Calculated properties

1. tetragonal ScNbPd14 (P4/mmm, No. 123), Pt-for-Pd substitution (PtPd) (site 2 of 5), 1 in 28: r²SCAN+SOC near-Fermi-level density of states (DOS, window half-width ≈ 0.4 eV) 0.902 states/eV per atom
2. orthorhombic LuScNi2Ga4 (Amm2, No. 38): HSE06 near-Fermi-level density of states (DOS, window half-width ≈ 0.4 eV) 0.313 states/eV per atom, Hill shear modulus 66.48 GPa, modulus of elasticity (Hill average) 166.4 GPa, largest normal-mode wavenumber at the simulation cell's Brillouin-zone center 243.6 cm^-1, mixing energy relative to ScNiGa2 and LuNiGa2 in the Cmcm structure 3.901 meV/atom, Poisson's ratio (Hill) 0.252
3. tetragonal FePtPd3Ni3 (P-4m2, No. 115), Al-for-Ni substitution (AlNi) (next to 4 Ni, 4 Pd and 4 Pt), 1 in 12: PBEsol near-Fermi-level density of states (DOS, window half-width ≈ 0.4 eV) 1.162 states/eV per atom, spin polarisation near the Fermi level -43.38 %, cell spin magnetic moment 23.27 μ_B, max. atomic spin moment ms 3.138 μ_B
4. orthorhombic SrCa2ZnN (Pmmm, No. 47), Na-for-Sr substitution (NaSr), 1 in 6: r2SCAN near-Fermi-level density of states (DOS, window half-width ≈ 0.4 eV) 0.637 states/eV per atom
5. Rh4CuAl5 (P4/mmm), Co substituting for Rh (site 2 of 2), 1 in 16: PBEsol near-Fermi-level density of states (DOS, window half-width ≈ 0.4 eV) 0.276 states/eV per atom
6. cubic K2IrBr6 (Fm-3m, No. 225), neutral vacancy on the Br sublattice (VBr), 36-atom cell: r²SCAN+SOC near-Fermi-level density of states (DOS, window half-width ≈ 0.4 eV) 0.391 states/eV per atom
7. FeGe2 (I4/mcm): LDA near-Fermi-level density of states (DOS, window half-width ≈ 0.4 eV) 0.618 states/eV per atom, spin polarisation near the Fermi level -35.24 %, max. atomic spin moment ms 1.037 μ_B; vs experimental value: ordered moment 1.2 μB (tetragonal Al2Cu type, for Fe)
8. orthorhombic FeAl6 (Cmcm, No. 63): HSEsol near-Fermi-level density of states (DOS, window half-width ≈ 0.4 eV) 0.245 states/eV per atom
9. AlB2-type VB2 (P6/mmm, No. 191): N12 near-Fermi-level density of states (DOS, window half-width ≈ 0.4 eV) 0.409 states/eV per atom
10. trigonal InAl5P4Sb2 (P3m1, No. 156), neutral vacancy on the Al sublattice (VAl) (site 1 of 5), 48-atom cell: r²SCAN-L near-Fermi-level density of states (DOS, window half-width ≈ 0.4 eV) 0.187 states/eV per atom
11. monoclinic Zr3Nb2CN4 (Cm, No. 8), neutral vacancy on the N sublattice (VN) (site 1 of 4), 30-atom cell: r²SCAN+SOC near-Fermi-level density of states (DOS, window half-width ≈ 0.4 eV) 0.355 states/eV per atom
12. Rh2AgSe4 (I41/amd), neutral Rh-on-Ag antisite, 28-atom cell: HSE06 near-Fermi-level density of states (DOS, window half-width ≈ 0.4 eV) 0.329 states/eV per atom
13. tetragonal PdNiGe (P4/nmm, No. 129), Ga-for-Ni substitution (GaNi), 25% Ga: LDA near-Fermi-level density of states (DOS, window half-width ≈ 0.4 eV) 0.541 states/eV per atom
14. Pt2Cu3Zn3 (Pmmm), neutral Cu-on-Pt antisite, 32-atom cell: HSE06 near-Fermi-level density of states (DOS, window half-width ≈ 0.4 eV) 0.260 states/eV per atom
15. trigonal Ni2H (P-3m1, No. 164): r²SCAN+rVV10 near-Fermi-level density of states (DOS, window half-width ≈ 0.4 eV) 1.037 states/eV per atom, spin polarisation near the Fermi level -57.67 %, max. atomic spin moment ms 0.383 μ_B
16. hexagonal Y6NiIn2 (P-62m, No. 189), Zr-for-Y substitution (ZrY) (14-fold site), 1 in 18: r²SCAN+SOC near-Fermi-level density of states (DOS, window half-width ≈ 0.4 eV) 1.187 states/eV per atom
17. trigonal Hf4S3Se3Te2 (P3m1, No. 156), neutral vacancy on the Hf sublattice (VHf) (site 3 of 4), 36-atom cell: LDA near-Fermi-level density of states (DOS, window half-width ≈ 0.4 eV) 0.140 states/eV per atom
18. hP12-WB2: r²SCAN+rVV10 near-Fermi-level density of states (DOS, window half-width ≈ 0.4 eV) 0.262 states/eV per atom
19. orthorhombic NiCuSn2 (Pmma, No. 51), Zn-for-Ni substitution (ZnNi), 1 in 8: HSE06 near-Fermi-level density of states (DOS, window half-width ≈ 0.4 eV) 0.357 states/eV per atom
20. trigonal TiPt4S3Se7 (P3m1, No. 156), neutral vacancy on the Se sublattice (VSe) (site 1 of 7), 45-atom cell: rVV10 (remark: doubtful: the average over energy may be far from the value at the Fermi level itself, and can even change the other way) near-Fermi-level density of states (DOS, window half-width ≈ 0.4 eV) 0.352 states/eV per atom
21. tetragonal Ca2Pt2Pd2P3 (I-4m2, No. 119), neutral Ca-on-Pt antisite defect (CaPt), 36-atom cell: PBEsol (remark: doubtful: it relaxed to a cell whose proportions differ from the given one's by over 8%) near-Fermi-level density of states (DOS, window half-width ≈ 0.4 eV) 0.367 states/eV per atom
22. cubic Mg4LaY (F-43m, No. 216), Ca-for-Y substitution (CaY), 1 in 8: PBEsol near-Fermi-level density of states (DOS, window half-width ≈ 0.4 eV) 1.011 states/eV per atom
23. tetragonal ZrCo2Zn (P4/mmm, No. 123): r2SCAN near-Fermi-level density of states (DOS, window half-width ≈ 0.4 eV) 0.299 states/eV per atom
24. monoclinic Ag3Zn3Al2 (C2/m, No. 12): MGGAC near-Fermi-level density of states (DOS, window half-width ≈ 0.4 eV) 0.238 states/eV per atom
25. tetragonal Zr3MoRh2 (P4/mmm, No. 123), neutral Mo-on-Zr antisite defect (MoZr) (8-fold site), 24-atom cell: r2SCAN near-Fermi-level density of states (DOS, window half-width ≈ 0.4 eV) 0.826 states/eV per atom
26. tetragonal Ca2Pd4Ga3Sb (P-4m2, No. 115), neutral vacancy on the Ca sublattice (VCa), 30-atom cell: r²SCAN+SOC near-Fermi-level density of states (DOS, window half-width ≈ 0.4 eV) 0.421 states/eV per atom
27. hexagonal NbAuAl (P-6m2, No. 187), Zn-for-Al substitution (ZnAl), 1 in 12: r²SCAN+SOC near-Fermi-level density of states (DOS, window half-width ≈ 0.4 eV) 0.572 states/eV per atom
28. A15 Nb3Au, La-for-Nb substitution (LaNb), 4.17% La: optB88-vdW near-Fermi-level density of states (DOS, window half-width ≈ 0.4 eV) 1.086 states/eV per atom
29. Fe6MnCo2 (R-3): HSE06 near-Fermi-level density of states (DOS, window half-width ≈ 0.4 eV) 0.393 states/eV per atom, spin polarisation near the Fermi level -40.42 %, max. atomic spin moment ms 3.870 μ_B
30. Cu5Si2S7 (P1), Ni substituting for Cu (site 3 of 3), 1 in 10: HSE06 near-Fermi-level density of states (DOS, window half-width ≈ 0.4 eV) 0.202 states/eV per atom, spin polarisation near the Fermi level -24.30 %, cell spin magnetic moment 2.993 μ_B, max. atomic spin moment ms 1.571 μ_B
31. cubic MgFeIr2 (Fm-3m, No. 225): PBEsol near-Fermi-level density of states (DOS, window half-width ≈ 0.4 eV) 0.570 states/eV per atom, spin polarisation near the Fermi level 50.82 %, max. atomic spin moment ms 3.148 μ_B
32. trigonal Cu6Ru6NbIr3 (P3m1, No. 156): r2SCAN near-Fermi-level density of states (DOS, window half-width ≈ 0.4 eV) 0.762 states/eV per atom, mixing energy relative to Cu3Ru3Ir2 and Cu3Ru3Nb2 in the P-3m1 structure 31.76 meV/atom